Calculated properties

When PtPdCoNi [Imma, no. 74] is calculated with LDA (VWN), the net moment is 0.86 μB/atom. When CeAgGe [P6<sub>3</sub>mc, no. 186] is calculated with HSE06 hybrid DFT, the net moment is 0.34 μB/atom. When LiFeI<sub>4</sub> [I-4, no. 82] is calculated with r2SCAN50, the net moment is 0.00 μB/atom. We ran HSE06 hybrid DFT on L10 iron platinum [P4/mmm, no. 123] (+3% strain along the [100] axis, no transverse cell relaxation) and found that its net moment is 1.87 μB/atom. In experiments on unstrained FePt (P4/mmm), the net moment is 1.7 μB/atom. We ran WC on CrCu3 [Pm-3m] (remark: not the ground state) and found that its net moment is 1.05 μB/atom. When Y<sub>2</sub>MnZnC [P4/mmm, no. 123] is calculated with HSEsol, the net moment is 0.68 μB/atom. When NiIr2 [P-3m1] (on the lattice of RuIr2) is calculated with r2SCAN+rVV10, the net moment is 0.27 μB/atom. When B2 NiMn (uniaxial [001] strain of +3%) is calculated with DFT (PBEsol), the net moment is 2.16 μB/atom. We ran HSE06 hybrid DFT on CaFe2Si2 [I4/mmm] (-2% uniaxial strain along [100]) and found that its net moment is 1.09 μB/atom. When Eu<sub>2</sub>CuZn [R3m, no. 160] is calculated with rVV10+SOC, the net moment is 3.63 μB/atom. When L12 PtNi<sub>3</sub> [Pm-3m, no. 221] (+2% biaxial strain parallel to (110)) is calculated with DFT (PBEsol), the net moment is 0.62 μB/atom. Measurements on unstrained PtNi3 (Cu3Au type, Pm-3m) find a saturation moment per atom of 0.415 μB (0 K, ordered state). When WV<sub>4</sub>C<sub>5</sub> [P-6m2, no. 187] (in the WMo<sub>4</sub>C<sub>5</sub> lattice) is calculated with optB86b-vdW, the net moment is 0.25 μB/atom.